parkerite-type Bi2Pd3Se2, +2% biaxial strain in the (100) plane by GGA-PBE -> length of lattice vector a 11.91 angstrom, unit-cell parameter b 8.740 angstrom, unit-cell parameter c 8.707 angstrom, density 9.204 g cm⁻³, average nearest-neighbor distance 2.602 angstrom, minimum distance from Se to its nearest neighbors 2.482 angstrom; vs experiment: Bi2Pd3Se2 (monoclinic parkerite-type, C2/m): a = 11.74, b = 8.434, c = 8.416 Å (single crystal, 296 K, single-crystal XRD, on the paper's own axes)
CoRuSi4 (space group R-3m), at 4 GPa by GGA-PBEsol -> length of lattice vector a 3.750 angstrom, unit-cell parameter c 39.36 angstrom, density 5.659 g cm⁻³, average nearest-neighbor distance 2.314 angstrom, minimum distance from Ru to its nearest neighbors 2.403 angstrom, longest center-to-vertex distance in the Ru coordination polyhedron 2.496 angstrom
P4S5 (space group P21/m), at 1 GPa by r²SCAN+D3(BJ) -> length of lattice vector a 6.252 angstrom, unit-cell parameter b 10.60 angstrom, unit-cell parameter c 6.486 angstrom, density 2.440 g cm⁻³, average nearest-neighbor distance 2.103 angstrom, minimum distance from P to its nearest neighbors 2.096 angstrom; vs experiment: P4S5 (β, P21/m) at ambient pressure: density = 2.26 g/cm³ (single crystal, X-ray density, X-ray diffraction)
ordered Hf0.5Zr0.5Se5, sheet by DFT-LDA -> length of lattice vector a 3.638 angstrom, unit-cell parameter b 12.11 angstrom, average nearest-neighbor distance 2.533 angstrom, thickness t measured between outermost atomic centres 5.028 angstrom, minimum distance from Hf to its nearest neighbors 2.673 angstrom, longest center-to-vertex distance in the Hf coordination polyhedron 2.701 angstrom
Al5PAs4 (space group R3m), -0.5% biaxial strain in the (0001) plane by GGA-PBEsol -> length of lattice vector a 3.967 angstrom, unit-cell parameter c 48.96 angstrom, density 3.475 g cm⁻³, average nearest-neighbor distance 2.424 angstrom, minimum distance from As to its nearest neighbors 2.441 angstrom, longest center-to-vertex distance in the As coordination polyhedron 2.458 angstrom
PbAgAs (space group P4_2/mmc) by GGA-PBEsol -> length of lattice vector a 4.882 angstrom, unit-cell parameter c 6.878 angstrom, density 7.902 g cm⁻³, average nearest-neighbor distance 2.622 angstrom, minimum distance from Ag to its nearest neighbors 2.441 angstrom, longest center-to-vertex distance in the Ag coordination polyhedron 2.441 angstrom
Cu4InGa3O8 (space group P-3m1), -3% biaxial strain in the (0001) plane by GGA-PBE -> length of lattice vector a 3.010 angstrom, unit-cell parameter c 23.60 angstrom, density 6.332 g cm⁻³, average nearest-neighbor distance 1.915 angstrom, minimum distance from Cu to its nearest neighbors 1.866 angstrom, longest center-to-vertex distance in the Cu coordination polyhedron 1.874 angstrom
MnHfSr2O6 (space group P4/mmm), -3% uniaxial strain along [001] by GGA-PBE (remark: not the ground state) -> length of lattice vector a 4.063 angstrom, unit-cell parameter c 7.654 angstrom, density 6.632 g cm⁻³, average nearest-neighbor distance 2.098 angstrom, minimum distance from Hf to its nearest neighbors 2.022 angstrom, longest center-to-vertex distance in the Hf coordination polyhedron 2.032 angstrom